| Crystal | Symmetry | System | Theory | Remark | Top optical phonon [cm⁻¹] | measured |
|---|---|---|---|---|---|---|
| cubic perovskite SrZrO₃ | - | - | PET-OMat-S (machine-learned potential) | without LO-TO splitting | 537 | - |
| InAl2P2As | Imm2 | - | PET-OMAD-S (machine-learned potential) | without LO-TO splitting | 426 | - |
| Ti₄CN₃ | Pm3̄m | at p = 2.5 GPa | GFN1-xTB (tight binding) | without LO-TO splitting | 543 | - |
| Sn2CSi | P21/m | - | MACE-MPA-0 (machine-learned potential) | without LO-TO splitting | 590 | - |
| FeCo | Pm3̄m | at the lattice parameters of TiCo | SevenNet-0 (machine-learned potential) | without LO-TO splitting | 202 | - |
| MoSeTe | - | two-dimensional (2D) nanosheet | LDA | without LO-TO splitting | 331 | - |
| InGaPSb | Pmm2 | -0.8% biaxial strain in the (001) plane | PET-OMAD-S+D3(BJ) (machine-learned potential) | without LO-TO splitting | 315 | - |
| zinc-blende BP | - | ε_biax = -1.5% in the (001) plane | MACE-MPA-0 (machine-learned potential) | without LO-TO splitting | 501 | unstrained BP (zinc blende, F-43m): highest zone-centre phonon 794 cm⁻¹ (300 K, Raman scattering) |
| rock-salt TiN | - | - | PET-OMAD-S (machine-learned potential) | without LO-TO splitting | 534 | - |
| SrSeS | Cc | - | MACE-MPA-0 (machine-learned potential) | without LO-TO splitting | 304 | - |
| hexagonal Na3Sb | P63/mmc | +2.4% biaxial strain in the (11-20) plane | revPBE | without LO-TO splitting | 183 | - |
| Zr5Al2C3 | R-3m | - | PBEsol | without LO-TO splitting | 602 | - |
| CdZnSSe | P3m1 | under biaxial strain of +2% in the (0001) plane, other dimensions fixed | PET-OMat-S (machine-learned potential) | without LO-TO splitting | 250 | - |
| LaOBiS2 | P4/nmm | +1.5% uniaxial strain along [110] | PET-MAD-S 1.6+D3(BJ) (machine-learned potential) | without LO-TO splitting | 494 | - |
| HgZnSTe | R3m | at p = 4 GPa | PET-MAD-S 1.6 (machine-learned potential) | without LO-TO splitting | 315 | - |
| TaNbAsP | Imm2 | - | PET-OMat-S (machine-learned potential) | without LO-TO splitting | 367 | - |